First-principles data

AM05 run on Pd₅PbAs (P4/mmm), under biaxial strain of -2.4% in the (001) plane (remark: doubtful) finished: average DOS within approximately ±0.2 eV of the Fermi level = 0.336 states/eV per atom
HSE06+D3 run on C₆H₈O₄ (P1), under biaxial strain of +1.2% in the (010) plane finished: unit-cell parameter a = 4.490 Å, lattice parameter b = 4.557 Å, c lattice constant = 8.214 Å, ρ_calc = 1.507 g/cc, mean nearest-neighbour (NN) spacing = 1.093 Å, min. O–1NN distance = 0.975 Å; vs measured: C6H8O4 (P1): a = 4.558, b = 4.747, c = 8.15 Å (293 K, X-ray diffraction, on the paper's own axes)
optPBE-vdW run on Mg2Ga2S2Se3 (P-3m1) finished: electron effective mass m* = 0.14 mₑ
HSE06 run on KRbCd₂Rh₂Cl₁₂ (C2) finished: calculated energy gap = 3.64 eV
evGW@r2SCAN run on SrSi₄O₉ (P6̄c2), in the BaSi₄O₉ lattice finished: calculated direct gap Eg,dir = 7.784 eV
r2SCAN+rVV10 run on La4Bi3Te (P2/c), +1% biaxial strain in the (100) plane finished: calculated energy gap = 0.00 eV
GGA-PBEsol run on TaWCo₄Al₂ (P4/mmm) (remark: doubtful) finished: spin polarisation in the vicinity of the Fermi level = -41.33 %, magnetocrystalline anisotropy K per atom (K > 0 for an easy axis) = -0.052 meV per atom, magneto-crystalline anisotropy energy (MAE) per volume (positive values favour an easy axis) = -0.668 MJ/m³
PET-OMAD-S (machine-learned potential) run on Mg₂Pb₅S₅Se₂ (R3m) finished: Voigt–Reuss–Hill shear modulus = 27.91 GPa, E_Hill = 71.87 GPa, C11 = 84.68 GPa, C12 = 34.01 GPa, C13 = 45.29 GPa, C33 = 91.12 GPa
SevenNet-0 (machine-learned potential) run on YSc2Al2N5 (R3m), -1% biaxial strain in the (0001) plane finished: strain energy per atom = 2.988 meV per atom, mean in-plane stress (negative in compression) = -4.489 GPa
LDA run on Ni₂Pt (P3̄m1), in the Ir₂Pt lattice finished: net spin moment = 0.56 μ_B/atom
SOGGA11 run on HfSc₃Ru₆Ni₂ (R3m) finished: E_f = -0.44 eV per atom
r²SCAN run on Ni₃O₄ (Cmmm), under biaxial strain of -1.5% in the (001) plane finished: unit-cell parameter a = 5.743 Å, lattice parameter b = 7.771 Å, c lattice constant = 2.895 Å, ρ_calc = 6.172 g/cc, mean nearest-neighbour (NN) spacing = 1.901 Å, min. O–1NN distance = 1.863 Å
r2SCAN+SOC run on Na₂Ga₂GeSn (P6̄m2) (remark: doubtful) finished: average DOS within approximately ±0.2 eV of the Fermi level = 0.325 states/eV per atom
LDA run on ordered In₀.₇₅Ga₀.₂₅As (I4/mmm), under 2 GPa pressure finished: average DOS within approximately ±0.2 eV of the Fermi level = 0.537 states/eV per atom
MACE-MPA-0 (machine-learned potential) run on BePbN2 (I-42d) finished: E_f = 0.05 eV per atom
r²SCAN run on SbAl₄PAs₄ (Imm2), under 8 GPa pressure finished: unit-cell parameter a = 3.868 Å, lattice parameter b = 3.876 Å, c lattice constant = 29.32 Å, ρ_calc = 4.233 g/cc, mean nearest-neighbour (NN) spacing = 2.393 Å, min. Sb–1NN distance = 2.699 Å